{"compound": "YAlN2", "space_group": "P4/mmm", "system": "on the lattice of YScN2", "method": "PET-OMat-S (machine-learned potential)", "shear modulus (Hill average) [GPa]": 105.9, "Young's modulus (Hill average) [GPa]": 248.5, "elastic constant C11 [GPa]": 297.4, "elastic constant C12 [GPa]": 6.46, "elastic constant C13 [GPa]": 77.63, "elastic constant C33 [GPa]": 222.6}
{"compound": "Li2PbTa2O7", "space_group": "I4/mmm", "method": "MACE-MPA-0 (machine-learned potential)", "shear modulus (Hill average) [GPa]": 69.26, "Young's modulus (Hill average) [GPa]": 172.8, "elastic constant C11 [GPa]": 282.4, "elastic constant C12 [GPa]": 104.2, "elastic constant C13 [GPa]": 72.43, "elastic constant C33 [GPa]": 105.6}
{"compound": "wurtzite magnesium sulphide", "method": "DFT (PBE)", "shear modulus (Hill average) [GPa]": 20.13, "Young's modulus (Hill average) [GPa]": 53.76, "elastic constant C11 [GPa]": 84.04, "elastic constant C12 [GPa]": 44.38, "elastic constant C13 [GPa]": 39.37}
{"compound": "PbYPS", "space_group": "No. 123", "method": "RPBE", "shear modulus (Hill average) [GPa]": 40.46, "Young's modulus (Hill average) [GPa]": 100.5, "elastic constant C11 [GPa]": 124.4, "elastic constant C12 [GPa]": 57.40, "elastic constant C13 [GPa]": 20.38, "elastic constant C33 [GPa]": 140.0}
{"compound": "Y-Hg compound YHg", "space_group": "No. 221", "method": "MACE-MPA-0 (machine-learned potential)", "shear modulus (Hill average) [GPa]": 23.63, "Young's modulus (Hill average) [GPa]": 62.99, "elastic constant C11 [GPa]": 83.21, "elastic constant C12 [GPa]": 52.50, "elastic constant C44 [GPa]": 31.56, "Poisson's ratio (Hill average)": 0.333}
{"compound": "Mn-Fe-Ni compound MnFeNi", "space_group": "No. 107", "observed": "MnFeNi (alloy, Fm-3m): shear modulus 76.1 GPa (293 K)", "method": "MACE-MPA-0 (machine-learned potential)", "shear modulus (Hill average) [GPa]": 75.06, "Young's modulus (Hill average) [GPa]": 184.2}
{"compound": "rock-salt HfN", "space_group": "Fm-3m", "observed": "shear modulus 202 GPa (cubic), Young's modulus 420 GPa (ceramic, 298 K, stoichiometric, porosity unknown), C11 679 GPa (295 K, neutron scattering), C12 119 GPa (295 K, neutron scattering), C44 150 GPa (rock salt), Poisson's ratio 0.25 (cubic)", "method": "SevenNet-l3i5 (machine-learned potential)", "shear modulus (Hill average) [GPa]": 117.9, "Young's modulus (Hill average) [GPa]": 307.2, "elastic constant C11 [GPa]": 487.9, "elastic constant C12 [GPa]": 145.3, "elastic constant C44 [GPa]": 91.47, "Poisson's ratio (Hill average)": 0.303}
{"compound": "Au-Ni-Pd-Sn compound AuNiPdSn", "space_group": "No. 156", "method": "SevenNet-l3i5 (machine-learned potential)", "shear modulus (Hill average) [GPa]": 10.63, "Young's modulus (Hill average) [GPa]": 30.75, "elastic constant C11 [GPa]": 102.8, "elastic constant C12 [GPa]": 88.96, "elastic constant C13 [GPa]": 78.57, "elastic constant C33 [GPa]": 174.7}
{"compound": "Cd3SSeTe", "space_group": "No. 156", "method": "DFT (PBE)", "remark": "doubtful: the k-mesh, or the interpolation on it, may be too coarse", "shear modulus (Hill average) [GPa]": 11.72, "Young's modulus (Hill average) [GPa]": 32.21, "elastic constant C11 [GPa]": 60.74, "elastic constant C12 [GPa]": 38.04, "Poisson's ratio (Hill average)": 0.374, "longitudinal speed of sound in a polycrystal [km/s]": 3.339}
{"compound": "Co3NiSi8", "space_group": "Pm-3m", "method": "DFT (PBEsol)", "shear modulus (Hill average) [GPa]": 78.83, "Young's modulus (Hill average) [GPa]": 207.7, "elastic constant C11 [GPa]": 253.4, "elastic constant C12 [GPa]": 157.9, "elastic constant C44 [GPa]": 110.3}
{"compound": "CoPdGeSi", "space_group": "Pm", "method": "PET-OMat-S (machine-learned potential)", "shear modulus (Hill average) [GPa]": 61.27, "Young's modulus (Hill average) [GPa]": 162.1, "Poisson's ratio (Hill average)": 0.323, "longitudinal speed of sound in a polycrystal [km/s]": 5.479, "transverse speed of sound in a polycrystal [km/s]": 2.804, "elastic Debye temperature [K]": 386.4}
{"compound": "ordered InP0.5Sb0.5", "space_group": "No. 156", "method": "DFT-LDA", "remark": "doubtful", "shear modulus (Hill average) [GPa]": 24.48, "Young's modulus (Hill average) [GPa]": 63.97, "elastic constant C11 [GPa]": 88.55, "elastic constant C12 [GPa]": 42.51, "elastic constant C13 [GPa]": 30.67, "elastic constant C33 [GPa]": 111.4}
{"compound": "GaAs", "space_group": "P63/mmc", "system": "at 1.5 GPa", "observed": "GaAs (F-43m) at ambient pressure: shear modulus 48.7 GPa, Young's modulus 116 GPa", "method": "GFN1-xTB (tight binding)", "shear modulus (Hill average) [GPa]": 14.43, "Young's modulus (Hill average) [GPa]": 38.14, "elastic constant C11 [GPa]": 143.5, "elastic constant C12 [GPa]": 90.57, "elastic constant C13 [GPa]": 12.23, "elastic constant C33 [GPa]": 12.61}
{"compound": "ordered Sn0.25Si0.75", "space_group": "No. 115", "method": "GFN1-xTB (tight binding)", "shear modulus (Hill average) [GPa]": 32.23, "Young's modulus (Hill average) [GPa]": 85.30, "elastic constant C11 [GPa]": 127.0, "elastic constant C12 [GPa]": 45.80, "elastic constant C13 [GPa]": 65.31, "elastic constant C33 [GPa]": 116.9}
{"compound": "GaYN2 (gallium yttrium nitride)", "space_group": "No. 156", "method": "DFT (PBE)", "shear modulus (Hill average) [GPa]": 38.22, "Young's modulus (Hill average) [GPa]": 103.5, "elastic constant C11 [GPa]": 176.1, "elastic constant C12 [GPa]": 83.92, "elastic constant C13 [GPa]": 94.99}
{"compound": "rock salt lead(II) selenide", "observed": "shear modulus 25.3 GPa (rock salt, ultrasonic sound velocity), Young's modulus 64.3 GPa (polycrystal, resonant ultrasound spectroscopy), C11 124 GPa (300 K), C12 19.3 GPa (300 K), C44 16 GPa (cubic)", "method": "r²SCAN+rVV10", "shear modulus (Hill average) [GPa]": 31.21, "Young's modulus (Hill average) [GPa]": 79.00, "elastic constant C11 [GPa]": 142.7, "elastic constant C12 [GPa]": 12.93, "elastic constant C44 [GPa]": 18.19}
{"compound": "w-boron nitride", "observed": "BN (hexagonal, P63/mmc): Young's modulus 35 GPa (ceramic, hot-pressed, perpendicular direction); BN (zincblende, F-43m): shear modulus 410 GPa (ceramic, resonance ultrasound spectroscopy with micromechanics correction)", "method": "PET-MAD-S 1.6 (machine-learned potential)", "shear modulus (Hill average) [GPa]": 376.9, "Young's modulus (Hill average) [GPa]": 840.9, "elastic constant C11 [GPa]": 915.5, "elastic constant C12 [GPa]": 126.3, "elastic constant C13 [GPa]": 43.73, "elastic constant C33 [GPa]": 1022}
{"compound": "chromium(II,III) fluoride (Cr2F5)", "space_group": "No. 15", "observed": "ordered moment 2.66 μB (for Cr, 2 K, neutron powder diffraction)", "method": "DFT (PBE)", "shear modulus (Hill average) [GPa]": 28.83, "Young's modulus (Hill average) [GPa]": 70.29, "largest spin moment on one atom [μB]": 2.973}
{"compound": "PbSi7C8", "space_group": "Pm", "method": "PET-OMAD-S+D3(BJ) (machine-learned potential)", "shear modulus (Hill average) [GPa]": 138.4, "Young's modulus (Hill average) [GPa]": 337.6, "Poisson's ratio (Hill average)": 0.220, "longitudinal speed of sound in a polycrystal [km/s]": 9.031, "transverse speed of sound in a polycrystal [km/s]": 5.412, "elastic Debye temperature [K]": 802.0}
{"compound": "ZnHgSSe", "space_group": "No. 160", "method": "PET-OMAD-S (machine-learned potential)", "shear modulus (Hill average) [GPa]": 20.71, "Young's modulus (Hill average) [GPa]": 55.58, "elastic constant C11 [GPa]": 85.51, "elastic constant C12 [GPa]": 39.89, "elastic constant C13 [GPa]": 41.96, "elastic constant C33 [GPa]": 113.3}
{"compound": "ordered LiBr0.5I0.5", "space_group": "No. 160", "method": "PET-OMat-S (machine-learned potential)", "shear modulus (Hill average) [GPa]": 5.14, "Young's modulus (Hill average) [GPa]": 13.91, "elastic constant C11 [GPa]": 24.60, "elastic constant C12 [GPa]": 12.02, "elastic constant C13 [GPa]": 10.18, "elastic constant C33 [GPa]": 27.21}
{"compound": "ZnCoOSe", "space_group": "No. 156", "method": "CHGNet 0.3.0 (machine-learned potential)", "shear modulus (Hill average) [GPa]": 16.48, "Young's modulus (Hill average) [GPa]": 45.59, "elastic constant C11 [GPa]": 86.29, "elastic constant C12 [GPa]": 59.33, "elastic constant C13 [GPa]": 50.50, "elastic constant C33 [GPa]": 91.55}
{"compound": "Fe2Co2N", "space_group": "P4/mmm", "method": "MACE-MPA-0 (machine-learned potential)", "shear modulus (Hill average) [GPa]": 95.95, "Young's modulus (Hill average) [GPa]": 249.9, "elastic constant C11 [GPa]": 311.8, "elastic constant C12 [GPa]": 131.8, "elastic constant C13 [GPa]": 159.1, "elastic constant C33 [GPa]": 393.1}
{"compound": "ordered Si0.5Ge0.5", "space_group": "No. 156", "method": "r2SCAN meta-GGA", "shear modulus (Hill average) [GPa]": 62.90, "Young's modulus (Hill average) [GPa]": 151.3, "elastic constant C11 [GPa]": 179.5, "elastic constant C12 [GPa]": 45.12, "elastic constant C13 [GPa]": 27.08}
{"compound": "K2NiCl4 (potassium nickel chloride)", "space_group": "No. 123", "method": "PET-OMat-S+D3(BJ) (machine-learned potential)", "shear modulus (Hill average) [GPa]": 10.62, "Young's modulus (Hill average) [GPa]": 26.05, "elastic constant C11 [GPa]": 32.96, "elastic constant C12 [GPa]": 5.05, "elastic constant C13 [GPa]": 8.74, "elastic constant C33 [GPa]": 31.86}
{"compound": "In2GaAl3N6 (indium gallium aluminum nitride)", "space_group": "No. 8", "method": "PET-MAD-S 1.6 (machine-learned potential)", "shear modulus (Hill average) [GPa]": 97.39, "Young's modulus (Hill average) [GPa]": 247.6, "Poisson's ratio (Hill average)": 0.271, "Vickers hardness (empirical estimate) [GPa]": 14.71, "longitudinal speed of sound in a polycrystal [km/s]": 7.654, "transverse speed of sound in a polycrystal [km/s]": 4.287}
{"compound": "Ge2BiSbTe5", "space_group": "P1", "system": "P1 order with 67% unlike pairs", "method": "SevenNet-l3i5 (machine-learned potential)", "shear modulus (Hill average) [GPa]": 11.72, "Young's modulus (Hill average) [GPa]": 29.97, "highest zone-centre vibration of the computed cell [cm⁻¹]": 163.6, "energy relative to the Cm order [meV/atom]": 1.370}
{"compound": "zinc blende beryllium selenide", "space_group": "No. 216", "method": "r2SCAN meta-GGA", "shear modulus (Hill average) [GPa]": 56.38, "Young's modulus (Hill average) [GPa]": 137.0, "elastic constant C11 [GPa]": 134.5, "elastic constant C12 [GPa]": 53.04, "elastic constant C44 [GPa]": 70.09}
{"compound": "Al6C3O2", "space_group": "No. 166", "method": "MACE-MPA-0 (machine-learned potential)", "shear modulus (Hill average) [GPa]": 55.29, "Young's modulus (Hill average) [GPa]": 148.9, "elastic constant C11 [GPa]": 236.2, "elastic constant C12 [GPa]": 127.5, "elastic constant C13 [GPa]": 115.6, "elastic constant C33 [GPa]": 261.8}
{"compound": "Ti-Ta-Mo-Al compound TiTaMoAl9", "space_group": "No. 42", "method": "MACE-MPA-0 (machine-learned potential)", "shear modulus (Hill average) [GPa]": 93.64, "Young's modulus (Hill average) [GPa]": 231.9}
{"compound": "ordered Sc0.75Ga0.25N", "space_group": "No. 123", "method": "SevenNet-0 (machine-learned potential)", "shear modulus (Hill average) [GPa]": 124.8, "Young's modulus (Hill average) [GPa]": 316.1, "elastic constant C11 [GPa]": 406.0, "elastic constant C12 [GPa]": 143.5, "elastic constant C13 [GPa]": 142.0, "elastic constant C33 [GPa]": 366.1}
{"compound": "YSc2AlN4", "space_group": "R3m", "method": "PET-MAD-S 1.6+D3(BJ) (machine-learned potential)", "shear modulus (Hill average) [GPa]": 141.8, "Young's modulus (Hill average) [GPa]": 343.0, "elastic constant C11 [GPa]": 384.8, "elastic constant C12 [GPa]": 117.6, "elastic constant C13 [GPa]": 82.63, "elastic constant C33 [GPa]": 433.5}